MnFePd (Fmm2); MACE-MPA-0 (machine-learned potential); atomic volume: 13.8 Å3/atom
WMoSb2 (P-6m2), -0.8% biaxial strain in the (10-10) plane; PBEsol; mean density of states in a window of roughly ±0.2 eV centred on E$_F$: 0.523 states/eV per atom; average band velocity magnitude at E$_F$: 4.907 10⁵ m/s
Ca2ZrTiO6 (P4/mmm); LDA; theoretical minimum direct band gap: 1.906 eV
Ge$_2$SeS (Pmc2$_1$, #26); LDA; theoretical band gap: 0.83 eV; vs measured: Ge2SeS (alloy, Pnma): band gap = 1.28 eV (optical absorption)
NbVC (P3m1, #156); PET-OMat-S (machine-learned potential); formation energy per atom: -0.45 eV per atom
51R-silicon carbide (R3m, #160); PET-OMat-S (machine-learned potential); formation energy per atom: -0.26 eV per atom; vs measured: SiC (phase not stated): formation enthalpy = -65.3 kJ/mol (298 K)
Ni$_4$GeSi$_3$ (Pm, #6), uniaxial [100] strain of +1%; PBE; unit cell dimension a: 5.302 angstrom; length of lattice vector b: 3.355 angstrom; c-axis lattice parameter: 5.691 angstrom; volumetric mass density: 6.424 g/cm3; nearest-neighbor distance averaged over all atoms: 2.308 angstrom; smallest first-neighbour distance of germanium: 2.359 angstrom
RuNi2Al (Fm-3m), on the lattice of MnNi2Al; LDA; theoretical band gap: 0.00 eV
PbCdO2 (P4/mmm); PBEsol; volumetric mass density: 9.624 g/cm3; nearest-neighbor distance averaged over all atoms: 2.471 angstrom; unit cell dimension a: 3.503 angstrom; c-axis lattice parameter: 4.943 angstrom; mean Pb-site bond distance (CN = 6): 2.475 angstrom
Ba$_2$SrTi$_3$O$_9$ (Amm2, #38); SevenNet-0 (machine-learned potential) (remark: without LO-TO splitting); highest phonon wavenumber at q = 0 (without LO–TO splitting): 761 cm^-1
europium(II) carbonate (R3m, #160), in the BaCO$_3$ lattice; MACE-MPA-0 (machine-learned potential); wavenumber of the lowest-lying optical phonon at the Brillouin zone centre (negative if imaginary): -93.98 cm^-1
Ag$_5$CuSn$_2$ (Pm, #6); RPBE; mean density of states in a window of roughly ±0.2 eV centred on E$_F$: 0.253 states/eV per atom
CaSrHf2O6 (Amm2); LDA; theoretical minimum direct band gap: 4.111 eV
Zr$_2$PbSiO$_8$ (I$\bar{4}$m2, #119), uniaxial [001] strain of +1.6%; PBEsol; unit cell dimension a: 6.733 angstrom; c-axis lattice parameter: 6.599 angstrom; volumetric mass density: 6.058 g/cm3; nearest-neighbor distance averaged over all atoms: 1.887 angstrom; smallest first-neighbour distance of silicon: 1.662 angstrom; longest Si–neighbour distance in the first coordination sphere: 1.662 angstrom
Ni$_3$Cu$_3$Sn$_2$ (Pmm2, #25), biaxially strained by +3% in the (100) plane; PBEsol; atomic volume: 13.5 Å3/atom
FePS3 (C2/m); r2SCAN+rVV10; magnetization M: 0.80 μB/atom
SnSi$_7$C$_8$ (R3m, #160), uniaxial [0001] strain of -1%; PBE; E$_{strain}$: 1.735 meV/atom; uniaxial tensile stress (negative in compression): -4.915 GPa
Cu3S2Se (P-6m2), +1.2% uniaxial strain along [0001]; PBEsol; unit cell dimension a: 3.784 angstrom; c-axis lattice parameter: 16.75 angstrom; volumetric mass density: 5.334 g/cm3; nearest-neighbor distance averaged over all atoms: 2.242 angstrom; smallest first-neighbour distance of sulfur: 2.185 angstrom; longest S–neighbour distance in the first coordination sphere: 2.330 angstrom
InGaS$_3$ (Cm, #8); LDA; atomic volume: 20.4 Å3/atom
Ruddlesden-Popper barium orthoplumbate (I4/mmm, #139), [001]–[110] shear strain: +5.4%; LDA; mean high-frequency relative permittivity: 5.309; isotropically averaged refractive index n(λ → ∞): 2.304
BaSnF4 (R-3m); PBE; atomic volume: 19.1 Å3/atom
InAlPSb (Pmm2, #25), uniaxial [100] strain of +0.75%; HSE06@PBE; theoretical band gap: 0.91 eV
HfSiC2 (P63mc); SevenNet-0 (machine-learned potential); wavenumber of the lowest-lying optical phonon at the Brillouin zone centre (negative if imaginary): 53.34 cm^-1
MgCdZn2O4 (P3m1); r2SCAN; hole effective mass m$_h$* harmonically averaged over directions: 0.682 m_e